Formula  Space group  measured  Functional  Volume [Å³/atom]
hexagonal B2Re  P63/mmc, #194  volume = 9.08 Å³/atom (diffraction)  DFT (r2SCAN)  9.1